{"formula": "S", "sg": "P3121", "case": "+1.5% biaxial strain in the (0001) plane", "xc": "PET-OMAD-S+D3(BJ) (machine-learned potential)", "remark": "doubtful: it relaxed to a cell whose proportions differ from the given one's by over 8%", "E_strain [meV per atom]": 0.910, "half-trace of the in-plane stress tensor (compression negative) [GPa]": 0.410}
{"formula": "intermetallic LaZn₂", "sg": "P6/mmm", "case": "pressure: 3 GPa", "xc": "r2SCAN", "DOS near EF (about ±0.2 eV) [states/eV per atom]": 0.663, "Fermi velocity averaged over the Fermi surface [10⁵ m/s]": 4.787}
{"formula": "GeSb₂Te₄ (GST-124)", "sg": "R3̄m", "xc": "PBEsol", "DOS near EF (about ±0.2 eV) [states/eV per atom]": 0.328}
{"formula": "mercury zinc selenide (Hg₄ZnSe₅)", "sg": "R3m", "xc": "Stillinger-Weber (force field)", "lowest optical phonon frequency at Γ (imaginary shown as negative) [cm^-1]": 25.00}
{"formula": "cubic rubidium cadmium trifluoride", "case": "sheared by +1.5% between the [001] and [110] axes", "xc": "HSE06@PBE", "computed minimum vertical band gap [eV]": 6.913}
{"formula": "CrVO3", "sg": "R3c", "case": "-0.5% biaxial strain in the (0001) plane", "xc": "PET-OMat-S (machine-learned potential)", "V/N [Å3/atom]": 10}
{"formula": "titanium hafnium tungsten silicide (Ti₃Hf₂W₃Si₈)", "sg": "Pmm2", "xc": "PBE", "V/N [Å3/atom]": 16}
{"formula": "Ge₂PBr", "case": "sheet, -1.2% equibiaxial in-plane strain", "xc": "PBEsol", "electron affinity [eV]": 4.4}
{"formula": "L11 PtPd", "sg": "R-3m", "xc": "PET-OMat-S (machine-learned potential)", "formation energy per atom [eV/atom]": 0.0}
{"formula": "ScMn2Sb2", "sg": "P-3m1", "case": "-2.4% biaxial strain in the (0001) plane", "xc": "AM05", "magnetic moment [μB/atom]": 0.0}
{"formula": "Rb2LiRhBr6", "sg": "P-3m1", "xc": "HSE06@PBE", "computed bandgap energy [eV]": 2.9}
{"formula": "zincblende mercuric selenide", "case": "+2.4% biaxial strain in (111), no Poisson relaxation", "xc": "LDA", "E_strain [meV per atom]": 12.40, "half-trace of the in-plane stress tensor (compression negative) [GPa]": 2.793}
{"formula": "W", "sg": "Im-3m", "xc": "r2SCAN", "elastic stiffness constant C44 [GPa]": 147.5, "Poisson's ratio from the Hill-averaged bulk and shear moduli": 0.292, "polycrystalline P-wave velocity [km/s]": 5.293, "polycrystalline shear wave velocity [km/s]": 2.867, "Debye temperature from elastic constants [K]": 380.3, "experimental value": "C44 160.8 GPa (295 K, ultrasonic interferometry), Poisson's ratio 0.28 (bulk), longitudinal speed of sound 5.2 km/s (isotropic material), transverse speed of sound 2890 m/s (298 K, annealed), Debye temperature 312 K (298 K)"}
{"formula": "rutile MgF2", "sg": "P42/mnm", "case": "-4.5% uniaxial strain along [100]", "xc": "PBEsol", "c [Å]": 3.073, "calculated density [g cm⁻³]": 3.209, "⟨dNN⟩ [Å]": 1.971, "min. Mg–1NN distance [Å]": 1.971, "longest Mg–X distance (X = first-shell neighbor) [Å]": 1.997, "average lateral strain [%]": 1.641, "experimental value": "unstrained MgF2 (P42/mnm): a = 4.621, c = 3.053 Å, density 3.148 g/cm³ (theoretical density)"}
{"formula": "titanium tantalum niobium oxide (TiTa₂NbO₈)", "sg": "Pmmm", "xc": "PBE", "magnetic moment [μB/atom]": 0.1}
{"formula": "Nb2O5", "sg": "Pbam", "case": "+1% uniaxial strain along [010], other dimensions held", "xc": "revTPSS", "mh* (harmonic average over directions) [m0]": 4.026}
{"formula": "MoSSe", "sg": "P3̄m1", "case": "(0001) biaxial strain, ε = -1.5%", "xc": "MACE-MPA-0+D3(BJ) (machine-learned potential)", "E_strain [meV per atom]": 7.902, "half-trace of the in-plane stress tensor (compression negative) [GPa]": -4.563}
{"formula": "Cd₄Zn₂Se₃Te₃", "sg": "Cm", "case": "-3.6% uniaxial deformation along [010]", "xc": "PET-OMAD-S+D3(BJ) (machine-learned potential)", "V/N [Å3/atom]": 28}
{"formula": "tantalum molybdenum sulfide (TaMo₃S₈)", "sg": "Imm2", "case": "(010) biaxial strain, ε = +4.5%", "xc": "rev-vdW-DF2", "DOS near EF (about ±0.4 eV) [states/eV per atom]": 0.277, "E_strain [meV per atom]": 54.42, "half-trace of the in-plane stress tensor (compression negative) [GPa]": 10.18}
{"formula": "PbTaVS6", "case": "sheet", "xc": "HSE06", "electron affinity [eV]": 5.4}
{"formula": "Ga12P6As3BiSb2", "sg": "P1", "xc": "PBEsol", "formation energy per atom [eV/atom]": -0.2}
{"formula": "intermetallic Au₃CdSn", "sg": "P3m1", "xc": "rSCAN", "remark": "doubtful: it includes the strain energy of another functional's geometry", "formation energy per atom [eV/atom]": -0.1}
{"formula": "Ge₃TiO₈", "sg": "C2/m", "xc": "r2SCAN", "⟨d⟩ from the Ti site to its 6 NNs [Å]": 1.950}
{"formula": "silver gallium vanadium telluride (Ag₂GaVTe₄)", "sg": "I4̄", "case": "+3% uniaxial deformation along [001]", "xc": "SevenNet-0 (machine-learned potential)", "E_strain [meV per atom]": 1.660, "σ (uniaxial, tension positive) [GPa]": 0.583}
{"formula": "double perovskite LiLa₂TaO₆", "case": "(001) biaxial strain, ε = +2%", "xc": "PBEsol", "V/N [Å3/atom]": 13}
{"formula": "scandium indium nitride (Sc₃In₂N₅)", "sg": "R3̄m", "case": "+1% uniaxial deformation along [0001]", "xc": "PBEsol", "V/N [Å3/atom]": 12}
{"formula": "MgAl₂SiO₆", "sg": "P6̄m2", "case": "pressure: 3 GPa", "xc": "PBE", "unit-cell edge length a [Å]": 3.107, "c [Å]": 11.47, "calculated density [g cm⁻³]": 3.503, "⟨dNN⟩ [Å]": 1.793, "⟨d⟩ from the Al site to its 3 NNs [Å]": 1.877}
{"formula": "Ga₄Se₃S", "sg": "Pm", "xc": "PBEsol+D3(BJ)", "mh* (harmonic average over directions) [m0]": 0.231}
{"formula": "rocksalt barium monoselenide", "sg": "Fm3̄m", "case": "+2.4% uniaxial deformation along [111]", "xc": "RPBE", "mh* (harmonic average over directions) [m0]": 0.505}
{"formula": "lead indium oxide (PbIn₂O₄)", "sg": "Cc", "xc": "MACE-MPA-0 (machine-learned potential)", "isotropic shear modulus μ (Hill approximation) [GPa]": 14.44, "Hill-averaged Young's modulus [GPa]": 37.82, "Poisson's ratio from the Hill-averaged bulk and shear moduli": 0.310, "polycrystalline P-wave velocity [km/s]": 2.929, "polycrystalline shear wave velocity [km/s]": 1.537, "Debye temperature from elastic constants [K]": 190.3}
{"formula": "GaTaS₂Se₂", "sg": "P2/m", "xc": "LDA", "remark": "doubtful: it includes the strain energy of another functional's geometry", "formation energy per atom [eV/atom]": -0.7}
{"formula": "Ge₂Ga₂Te₅", "sg": "P3̄m1", "case": "(0001) biaxial strain, ε = +2.4%", "xc": "rev-vdW-DF2", "lattice strain Δd/d0 of the (0001) planes [%]": -3.351}